PbLaLuS$_{4}$ (Pnma, no. 62) by r²SCAN → calculated bandgap energy 2.39 eV
NaAl5Ge (P4/nmm), compare: mixture by BEEF-vdW against the same mixture → formation energy from competing phases (BEEF-vdW) 31 meV atom⁻¹
Cs2Sn2BrCl5 (Pmc21) by HSE → calculated bandgap energy 2.88 eV
LaBr$_{4}$O$_{2}$(ClO$_{2}$) (P1, no. 1) by r²SCAN → high-frequency dielectric constant ε$_{∞}$ 4.77
KPdSn (P2$_{1}$/m, no. 11) by r²SCAN → calculated bandgap energy 0.00 eV
Dy$_{2}$Pt$_{4}$Ga$_{3}$ (Cmce, no. 64) by r²SCAN → α$_{V}$/3 at room temperature (r2SCAN, full QHA) 13.1 10⁻⁶/K, absolute ratio of negative- to positive-Grüneisen mode contributions to thermal expansion at room temperature, calculated with r²SCAN 0.0 %
BaMn$_{2}$Sb$_{2}$ (P$\bar{3}$m1, no. 164) by r²SCAN → conduction-band density of states effective mass 1.81 m_e, minimum directional electron effective mass 0.56 m_e, effective electron mass m$_{n}$* in the direction of largest mass 1.20 m_e, energy separation to the next conduction band at the CBM 1.05 eV, hole DOS mass 0.87 m_e, hole effective mass in the lightest direction 0.32 m_e
InGeS (R-3m) by an optimally tuned hybrid (PBE-based) → short-range HFX fraction α$_{SR}$ (tuned) 26.6 %, mean-square spread of the Wannier orbital chosen for optimal tuning 2.66 Å²
cubic Laves phase titanium diberyllide by r²SCAN → V/N 11.1 Å^3/atom
Cs$_{2}$Tl$_{2}$V$_{2}$O$_{7}$ (P3m1, no. 156) by HSE → calculated minimum direct band gap 4.50 eV
Sc$_{2}$Mo$_{3}$Si$_{4}$ (Pnma, no. 62) by r²SCAN → V/N 15.5 Å^3/atom
AgCdScI$_{6}$ (P312, no. 149) by r²SCAN+rVV10 → V/N 35.4 Å^3/atom
BaAl$_{2}$O(BO$_{3}$)$_{2}$ (R32, no. 155) by GGA-PBEsol → high-frequency dielectric constant ε$_{∞}$ 2.54, frequency of the lowest Γ-point optical mode 37 cm⁻¹, highest Γ-point phonon frequency including LO–TO splitting 1384 cm⁻¹, inverse effective dielectric constant (1/ε$_{∞}$ − 1/ε_0) 0.228 [expt.: electronic permittivity = 2.3 (along c, square of the refractive index at the longest measured wavelength)]
LiHfON (Pmmn, no. 59) by r²SCAN+D4 → calculated bandgap energy 2.32 eV
Lu(SeO$_{3}$)F (P2$_{1}$/m, no. 11) by r²SCAN+rVV10 → ΔH$_{f}$ -2.57 eV/atom
ScAlN2 (R3m) by r²SCAN+rVV10 → crystal density 3.67 g/cm^3, atomization energy per atom 6.02 eV/atom
ThIr$_{3}$ (Pm$\bar{3}$m, no. 221) by r²SCAN → total magnetic moment per atom 0.00 Bohr magnetons per atom
mercury indium sulfide (I$\bar{4}$, no. 82) by r²SCAN → V/N 26.2 Å^3/atom [expt.: HgIn2S4 (Fd-3m): volume = 22.57 Å³/atom (diffraction)]
Tl$_{3}$In$_{2}$F$_{7}$ (Amm2, no. 38) by the Bethe-Salpeter equation (on r²SCAN's bands) → lowest singlet exciton binding energy from the Bethe–Salpeter equation 0.478 eV, energy of the first bright exciton relative to the lowest singlet exciton 0.000 meV
bismuth triiodide (Pnma, no. 62) by r²SCAN+D4 → electron band mass 0.64 m_e
PtCuBe$_{2}$ (P4/mmm, no. 123) by linear response in r²SCAN → e-ph coupling parameter λ from the r²SCAN meta-GGA 0.63
CsTaB$_{6}$O$_{12}$ (P$\bar{3}$1c, no. 163) by r²SCAN+rVV10 → V/N 12.4 Å^3/atom
Mg$_{2}$HgCd (Pmm2, no. 25) by GGA-PBEsol → minimum eigenvalue of the electron-phonon resistivity tensor ρ$_{e}$-ph at room temperature 6.23 μΩ·cm, resistivity anisotropy ρ$_{max}$/ρ$_{min}$ 1.27, Ziman resistivity ρ$_{e}$-ph at T = 77 K 1.45 μΩ·cm, phonon-limited temperature coefficient of resistivity α (300 K) 0.35 % per K, electron momentum relaxation time at room temperature (Drude model) 12.1 fs, plasma frequency (PBEsol) 7.60 eV
CsRb(N$_{3}$)$_{2}$ (P4/mcc, no. 124) by r²SCAN → crystal density 3.10 g/cm^3, energy above the lowest-energy combination of other phases 3 meV atom⁻¹, atomization energy per atom 3.96 eV/atom